First-principles data

We ran DFT-PBEsol on orthorhombic PtLi (space group Pmmn) and found that its average volume per atom is 14.0 Å3/atom. When PtLi (P-6m2) is measured, the volume is 13.62 Å³/atom (diffraction).

We ran DFT-HSE06 on rhombohedral CSi5 (space group R32) ((0001) biaxial strain, ε = -1%) and found that its average volume per atom is 15.8 Å3/atom.

When tetragonal K5PtAuO2 (space group P4/mmm) is calculated with GAM, the average volume per atom is 30.4 Å3/atom.

We ran vdW-DF-cx on monoclinic Sb (space group C2/m) and found that its average volume per atom is 30.4 Å3/atom. As measured, Sb (R-3m) has a volume of 29.96 Å³/atom (4 K, diffraction).

When Nb2GaC MAX phase (space group P63/mmc) (+1.6% uniaxial strain along [11-20]) is calculated with DFT-PBEsol, the average volume per atom is 14.3 Å3/atom.

We ran DFT (LDA) on tetragonal Pb3Hg2S5 (space group I4/mmm) and found that its average volume per atom is 22.7 Å3/atom.

When rhombohedral Pt3Mn4 (space group R3) (P = 15 GPa) is calculated with DFT-PBEsol (remark: not the ground state; doubtful: the cells may be in different spin or electronic states, so their differences needn't come from the stated change), the average volume per atom is 12.0 Å3/atom.

We ran DFT-r2SCAN on Sc2FeAlC (space group P4/mmm) (at 6 GPa) and found that its average volume per atom is 14.4 Å3/atom.